First-principles data

Compound; Symmetry; System; Theory; Remark; Result; lab value
S2SeZn3; No. 160; biaxially strained by +4.5% in the (0001) plane; DFT-r2SCAN; -; "lattice constant a 4.046 angstrom; unit-cell parameter c 27.83 angstrom; calculated density 4.284 g/cm3; average nearest-neighbor distance ⟨dNN⟩ 2.376 angstrom; shortest center-to-vertex distance in the Se coordination polyhedron 2.466 angstrom; maximum first-shell Se–neighbour separation r_max 2.469 angstrom"; -
SrRuO3; I4/mcm; +1% biaxial strain in the (110) plane, other dimensions held; DFT-r2SCAN; -; min. optical phonon freq. at Γ (imag. as negative) -80.78 cm^-1; -
AsBaMg2P; No. 156; -; DFT-r2SCAN; -; volume per atom 26.0 Å³/atom; -
HfRe4Zr; No. 216; -; DFT-PBEsol; doubtful; ρ(300 K) 55.1 μΩ·cm; -
CsK3Au2Sb2; Pm; -; DFT-PBEsol; doubtful; static dielectric constant ε0 13.8; -
BCuTi; No. 164; in the unit cell of TiAuB; DFT-r2SCAN; -; ρλ along the c-axis 22.09 10⁻¹⁶ Ω m²; -
AlBa2Si3; No. 44; -; PET-OMat-S (machine-learned potential); -; ΔEf -0.32 eV atom⁻¹; -
Sc2ZrTiIn2; P-3m1; -; PET-OMat-S (machine-learned potential); -; "highest zone-center phonon frequency of the computed cell 224.6 cm^-1; ScZrIn–ScTiIn mixing energy (P63/mmc endmembers as reference) -10.59 meV atom⁻¹"; -
NbWAu8; Cmmm; -; DFT-PBEsol; -; "D(E) averaged from about 0.2 eV below to about 0.2 eV above EF 0.462 states/eV per atom; G_Hill 46.08 GPa; Young's modulus E in the Hill approximation 128.0 GPa; Poisson's ratio from the Hill-averaged bulk and shear moduli 0.389; longitudinal sound velocity vl (polycrystalline) 3.719 km s⁻¹; isotropic aggregate VS 1.586 km s⁻¹"; -
CaF6Rb2Zn; No. 225; -; AK13; -; CBM effective mass 0.82 m0; -
Ga2InSb3; No. 44; -; DFT-PBEsol; -; volume per atom 30.5 Å³/atom; -
Na2MnSnS4; I-4; +3% biaxial strain in the (001) plane, other dimensions held; r2SCAN+rVV10; doubtful: it relaxed to a cell whose proportions differ from the given one's by over 8%; net magnetic moment μ 0.00 μB/atom; -
YVN2; R-3m; -; DFT-r2SCAN; -; "D(E) averaged from about 0.2 eV below to about 0.2 eV above EF 0.506 states/eV per atom; mean Fermi speed 2.828 10⁵ m/s; direction-averaged Drude plasma frequency 3.348 eV; unscreened plasma energy in the basal plane 3.560 eV; c-axis unscreened plasma energy 2.877 eV; direction-averaged ρλ 14.13 10⁻¹⁶ Ω m²"; -
AuMgTa2; No. 123; -; OFR2; -; volume per atom 17.7 Å³/atom; -
β-cristobalite SiO2; I-42d; +0.8% biaxial strain in the (001) plane; DFT-PBEsol; -; volume per atom 15.4 Å³/atom; unstrained SiO2 (P3221): volume = 12.56 Å³/atom (diffraction)
V-phase AlSc2Si2; -; -; DFT-r2SCAN; -; "ρab (phonon-limited, 300 K) 28.36 μΩ·cm; ρph(300 K) along c 23.70 μΩ·cm; electron-phonon coupling constant λ 0.272; average distance an electron travels between collisions at 300 K 8.981 nm"; -